Calculated properties

We ran TPSS on hcp Fe (remark: doubtful) and found that its electronic density of states near the Fermi level (within about 0.2 eV) is 1.241 states/eV per atom and its ⟨vF⟩ is 3.652 10⁵ m/s.
When rock-salt SnSb (space group Fm-3m) (+1% uniaxial strain along [111]) is calculated with DFT (PBE) (remark: doubtful), the uniaxial stress σ (positive in tension) is 0.196 GPa.
When the titanium niobium carbide TiNbC2 (space group P4/mmm) is calculated with DFT (LDA), the ΔHf is -0.81 eV atom⁻¹.
We ran DFT (r2SCAN) on the titanium bismuth iron oxide TiBiFe2O6 (space group R3) (-2.25% uniaxial strain along [0001]) (remark: not the ground state) and found that its magnetization M is 0.90 μB/atom.
We ran r2SCAN+D3(BJ) on NbOCl3 (space group P-421m) (+1.2% uniaxial strain along [100]) (remark: doubtful) and found that its hole effective mass (harmonic mean over directions) is 2.903 m_e.
We ran hybrid DFT (HSE06) on zinc-blende GaAs (space group F-43m) and found that its computed min. direct gap is 1.364 eV. Experiment gives it a band gap of 1.42 eV (zincblende, 300 K, spectroscopic ellipsometry).
When WMo3S4Te4 (space group Pm) is calculated with rev-vdW-DF2, the length of lattice vector a is 5.763 Å, the lattice constant b is 3.345 Å, the length of lattice vector c is 13.57 Å, the crystallographic density Dx is 7.047 g/cm3, the average distance from each atom to its closest neighbor is 2.520 Å and the lattice parameter β (conventional cell) is 90.07 °.
When Pb3Si3WO12 (space group R3) is calculated with CHGNet 0.3.0 (machine-learned potential), the bulk modulus B0 is 44 GPa.
We ran DFT (PBEsol) on BaSrHfTiO6 (space group Pmmm) (+1% biaxial strain in the (100) plane) and found that its distance from barium to the furthest atom in its first coordination sphere is 2.880 Å and its strain perpendicular to the (100) plane is -0.521 %.
We ran MACE-MPA-0 (machine-learned potential) on HgZn4S3Se2 (space group R3m) and found that its bulk modulus B0 is 58 GPa.
We ran PET-OMat-S (machine-learned potential) on Co3GeSi2 (space group Cmmm) and found that its mean atomic volume is 11.4 A^3/atom.
We ran DFT (LDA) on the Ag-In-Sn compound Ag6InSn (space group P4/mmm) (+3% biaxial strain in the (001) plane) and found that its mean atomic volume is 17.4 A^3/atom.